Task: estimate the GGA-PBE result for BaIrAl4Si2 (space group P4/mmm, no. 123) (no spin).
Answer: atomic volume 19.4 Å³/atom

Q: What does r²SCAN give for LiRh (space group Pm-3m)?
A: The atomic volume is 12.1 Å³/atom.

Q: What does r²SCAN give for CoBeB (space group I4mm, no. 107)?
A: The atomic volume is 7.5 Å³/atom.

Task: estimate the GGA-PBE result for HfFe5 (space group F-43m, no. 216).
Answer: atomic volume 13.1 Å³/atom

Task: estimate the r2SCAN+rVV10 result for PdTlPb (space group P4/mbm, no. 127) (no spin).
Answer: atomic volume 22.5 Å³/atom

Task: estimate the r²SCAN result for Gd3CoRh2Sn3 (space group P-62m).
Answer: atomic volume 20.8 Å³/atom

Q: What does r²SCAN give for CoOs (space group P4/mmm, no. 123)?
A: The atomic volume is 12.4 Å³/atom.

Q: What does GGA-PBE give for TaMnP (space group Pnma, no. 62)?
A: The atomic volume is 13.0 Å³/atom.

Task: estimate the r2SCAN+rVV10 result for Ca2HfO4 (space group Pbam, no. 55).
Answer: atomic volume 13.0 Å³/atom

Q: What does r2SCAN+rVV10 give for Pb2S (space group P-3m1)?
A: The atomic volume is 27.0 Å³/atom.

Task: estimate the r²SCAN result for YFe4Pd2 (space group P42/mnm).
Answer: atomic volume 15.9 Å³/atom

Task: estimate the r²SCAN result for Pd2PtCu (space group P4/nmm, no. 129).
Answer: atomic volume 14.3 Å³/atom

Task: estimate the GGA-PBE result for BaPtS (space group Pnma, no. 62).
Answer: atomic volume 28.2 Å³/atom

Task: estimate the GGA-PBE result for vacancy-ordered double perovskite Rb2GeCl6.
Answer: atomic volume 29.8 Å³/atom

Q: What does r²SCAN give for SrCo2H6 (space group P63/mcm, no. 193)?
A: The atomic volume is 9.1 Å³/atom.

Q: What does r²SCAN give for MoOs (space group Pm-3m, no. 221)?
A: The atomic volume is 15.0 Å³/atom.

Task: estimate the r²SCAN result for PdAu2In3 (space group Cmcm, no. 63).
Answer: atomic volume 20.2 Å³/atom

Q: What does r²SCAN give for RbVCl6 (space group F-43m, no. 216)?
A: The atomic volume is 30.0 Å³/atom.

Q: What does r²SCAN give for Ba2Mg4PtHg3 (space group P4mm)?
A: The atomic volume is 26.8 Å³/atom.

Task: estimate the r2SCAN+rVV10 result for NiCrO3 (space group P21/c, no. 14).
Answer: atomic volume 9.3 Å³/atom

Task: estimate the HSEsol result for K2LiAlP2 (space group Ibam, no. 72).
Answer: atomic volume 22.4 Å³/atom

Task: estimate the r²SCAN result for Sc3NiSi5 (space group Cmmm, no. 65).
Answer: atomic volume 16.4 Å³/atom

Q: What does r2SCAN+D4 give for ScSI (space group P3m1, no. 156)?
A: The atomic volume is 28.1 Å³/atom.

Task: estimate the GGA-PBE result for MnS3 (space group P-1, no. 2).
Answer: atomic volume 26.6 Å³/atom

Q: What does r²SCAN give for Al3O2 (space group P-3m1, no. 164)?
A: The atomic volume is 11.4 Å³/atom.

Task: estimate the r²SCAN result for Li3AuO (space group Pm-3m, no. 221).
Answer: atomic volume 12.1 Å³/atom

Q: What does r²SCAN give for YRhSi (space group P4/nmm, no. 129)?
A: The atomic volume is 18.8 Å³/atom.

Q: What does r2SCAN+rVV10 give for tantalum tetrachloride (space group C2/m, no. 12)?
A: The atomic volume is 24.2 Å³/atom.
When it is measured, the volume is 24.57 Å³/atom (diffraction).

Task: estimate the r²SCAN result for LaOsO4 (space group C2/c, no. 15).
Answer: atomic volume 12.8 Å³/atom

Task: estimate the r²SCAN result for Ni2SnS2 (space group Pbcn).
Answer: atomic volume 15.7 Å³/atom

Task: estimate the r2SCAN+U result for Cu2AlCrO4 (space group R-3m).
Answer: atomic volume 10.4 Å³/atom

Q: What does r²SCAN give for LaWO3N (space group Ima2, no. 46)?
A: The atomic volume is 16.4 Å³/atom.